{"formula": "MnAg2Na4Cl8", "sg": "I4/mmm, no. 139", "xc": "r²SCAN+rVV10", "largest atom-resolved magnetic moment [μ_B]": 4.46, "magnetization [T]": 0.00, "energy change from FM to the most stable non-FM ordering [meV per magnetic atom]": -1}
{"formula": "Zn2LiNaAs2", "sg": "I-42d, no. 122", "xc": "G₀W₀@r²SCAN (with r²SCAN's spin-orbit coupling added)", "calculated smallest direct gap from G0W0 with spin-orbit coupling [eV]": 1.04, "calculated difference between the direct and fundamental band gaps (G0W0+SOC) [eV]": 0.00}
{"formula": "In5Ge4Se14", "sg": "C2/m, no. 12", "xc": "r²SCAN+rVV10", "K_0 [GPa]": 32}
{"formula": "(140)-oriented NiCo2W2TaB3 surface", "sg": "Amm2, no. 38", "xc": "r²SCAN", "WF [eV]": 4.66}
{"formula": "Ti4O3N", "sg": "Pm-3m, no. 221", "xc": "r²SCAN", "average volume per atom [Å³/atom]": 9.7}
{"formula": "La5Si2HI", "sg": "I4/mcm", "case": "face: (0 0 1)", "xc": "a learned potential, on slabs that it relaxed and DFT didn't", "⟨γ⟩_Wulff (MLIP-relaxed slabs, not DFT-relaxed) [J m⁻²]": 0.81, "percentage area of the dominant form in the equilibrium habit, from slabs optimised with a machine-learned interatomic potential and not DFT [%]": 36, "flatness of the Wulff construction from slabs optimized with a machine-learned interatomic potential and not with DFT": 1.6, "elongation of the equilibrium crystal shape from slabs relaxed with a machine-learned potential rather than DFT": 1, "sphericity of the equilibrium crystal shape from slabs relaxed with a machine-learning potential rather than DFT": 0.91, "area fraction of {001} facets in the Wulff shape (MLIP-relaxed slabs, no DFT relaxation) [%]": 36}
{"formula": "ruthenium monosilicide", "sg": "I4/mmm, no. 139", "xc": "r²SCAN", "average volume per atom [Å³/atom]": 13.3}
{"formula": "Ge2V2O7", "sg": "C2/c, no. 15", "xc": "r²SCAN+U", "shear modulus μ [GPa]": 44, "tensile modulus [GPa]": 116}
{"formula": "Ga2Ir2Ge", "sg": "Pbcn, no. 60", "xc": "r²SCAN", "K_0 [GPa]": 183}
{"formula": "La2B12H", "sg": "P4/mmm, no. 123", "xc": "r²SCAN", "E_form [eV/atom]": -0.48}
{"formula": "(110)-oriented Cu7SrO12 surface", "sg": "Im-3, no. 204", "xc": "r²SCAN", "DFT-r2SCAN adsorption energy of atomic hydrogen [eV]": -2.40}
{"formula": "TcSi15N31F", "sg": "R3", "xc": "r²SCAN", "remark": "the magnetic order is undecided", "largest atom-resolved magnetic moment [μ_B]": 1.69, "magnetization [T]": 0.10, "energy change from FM to the most stable non-FM ordering [meV per magnetic atom]": 0.0}
{"formula": "copper dinitrate", "sg": "I4_1/a, no. 88", "xc": "r²SCAN+U+rVV10", "largest atom-resolved magnetic moment [μ_B]": 0.69, "magnetization [T]": 0.09, "energy change from FM to the most stable non-FM ordering [meV per magnetic atom]": 1}
{"formula": "KBa3GeSe3", "sg": "I-43m", "case": "no spin", "xc": "r²SCAN", "ρ [g/cm^3]": 4.35, "atomisation energy per atom [eV/atom]": 4.08}
{"formula": "columbium carbide", "sg": "P2/m, no. 10", "case": "spin-restricted", "xc": "r²SCAN", "average volume per atom [Å³/atom]": 11.2, "observed": "NbC (Fm-3m): volume = 11.16 Å³/atom (diffraction)"}
{"formula": "Ag3LiGe2O6", "sg": "P6_3/mcm, no. 193", "xc": "HSE06", "calculated minimum direct energy gap [eV]": 2.05, "calculated E_g (with SOC) [eV]": 2.04}
{"formula": "BN", "sg": "P-3c1", "xc": "r²SCAN+D4", "calculated minimum direct energy gap [eV]": 4.84, "observed": "BN (hexagonal layered, P63/mmc): smallest direct gap = 6.36 eV (film, 300 K, photocurrent excitation spectroscopy)"}
{"formula": "VTiMgO4", "sg": "P4_122, no. 91", "xc": "r²SCAN", "shear modulus μ [GPa]": 63, "tensile modulus [GPa]": 167}
{"formula": "(100)-oriented NiCo3Mn2 surface", "sg": "Cmmm, no. 65", "xc": "r²SCAN", "specific surface energy [J m⁻²]": 2.27}
{"formula": "ReBi3SrNa2O13", "sg": "P-3, no. 147", "xc": "vdW-DF-cx", "calculated E_gap [eV]": 1.36}
{"formula": "ordered MgSe0.5S0.5", "sg": "P4/mmm, no. 123", "xc": "HSE06", "calculated E_gap [eV]": 3.10}
{"formula": "ZnLi2GeS4", "sg": "Pc, no. 7", "xc": "the study of doping limits (r²SCAN, against HSE06's band edges)", "n-type dopability limit below the conduction-band minimum (CBM) [eV]": 1.33, "p-type doping limit relative to the valence band maximum [eV]": 0.92, "larger of the doping-limit offsets E_C − E_lim(n) and E_lim(p) − E_V [eV]": 1.33}
{"formula": "Mo3NH3", "sg": "R-3m, no. 166", "case": "spin-restricted", "xc": "r²SCAN", "ρ [g/cm^3]": 8.21, "atomisation energy per atom [eV/atom]": 4.19, "electronic density of states at the Fermi level N(E_F) [per eV per atom]": 0.429}
{"formula": "LaFe3Si2", "sg": "P63/mmc", "xc": "r²SCAN", "K_0 [GPa]": 114}
{"formula": "Ta4SrO11", "sg": "P6_322, no. 182", "xc": "r²SCAN", "E_form [eV/atom]": -3.22}
{"formula": "rubidium tantalate", "sg": "R3m, no. 160", "xc": "HSE06", "E_form [eV/atom]": -2.63}
{"formula": "Cu2SiO3", "sg": "P6_3/m, no. 176", "xc": "HSE06", "calculated minimum direct energy gap [eV]": 3.07}
{"formula": "(100)-oriented ordered Hf0.5Zr0.5O2 surface", "sg": "I-4m2, no. 119", "xc": "r²SCAN", "remark": "on (100), next to Hf and O", "energy barrier for dissociating gaseous H2 on the surface (r²SCAN) [eV]": 0.77, "dissociation barrier of adsorbed H2 (r2SCAN) [eV]": 0.90, "H2 dissociation TS energy (r2SCAN) [eV]": 0.77}
{"formula": "(111)-oriented CrB-type PtHf surface", "xc": "r²SCAN", "WF [eV]": 4.13}
{"formula": "thorium digermanide", "sg": "Cmcm, no. 63", "xc": "r²SCAN", "magnetic moment per atom [μB/atom]": 0.00}
{"formula": "(0001)-oriented Dy3CdO2B2H8Br4F surface", "sg": "P3, no. 143", "xc": "HSE06, as a correction to r²SCAN+rVV10", "remark": "4f levels left out", "HSE06-calculated ionization energy (IE) [eV]": 8.24, "HSE06 electron affinity [eV]": 3.18}
{"formula": "ReTi15Mg4N20", "sg": "P2/m, no. 10", "xc": "r²SCAN", "ρ [g/cm^3]": 5.58, "energy relative to competing phases [meV atom⁻¹]": 44, "atomisation energy per atom [eV/atom]": 6.18, "electronic density of states at the Fermi level N(E_F) [per eV per atom]": 0.28}